NaNbS2 (space group P63/mmc)
functional: DFT-PBE
heat of formation: -1.3 eV atom⁻¹

NiAl (space group Pmmn), (001) surface, 10.2 Å film
functional: DFT-PBE
work function: 3.8 eV
experimental value: NiAl (Pm-3m): work function 4.8 eV (single crystal, (110) face)

Al2GaInP4 (space group Cm, #8), (010) surface, 3.9 Å film
functional: DFT-PBE
remark: doubtful: it includes the strain energy of another functional's geometry
surface energy γ: 0.6 J/m^2

2H-tantalum(IV) selenide (space group P63/mmc, #194), neutral O_i, 24-atom cell
functional: DFT-PBE
DOS near EF (about ±0.4 eV): 0.457 states/eV per atom

Sb4SSeTe4 (space group Pm), sheet, 1 layer
functional: PBE+D3(BJ)
cleavage energy Ecl: 0.5 J/m^2

Sn2PtS6 (space group P-3m1), As substituting for S (site 1 of 3), 1 in 24
functional: SevenNet-l3i5+D3(BJ) (machine-learned potential)
energy of substitution: 0.3 eV

Li2ZrTeO6 (space group R3), neutral Te-on-Li antisite (site 2 of 2), 40-atom cell
functional: DFT-PBE
average outward displacement of the defect's nearest neighbors: 0.158 angstrom
maximum atomic displacement in the host lattice: 0.304 angstrom

NbGaSi2 (space group P21, #4), (001) surface, 15.0 Å film
functional: DFT-PBEsol
surface energy γ: 0.9 J/m^2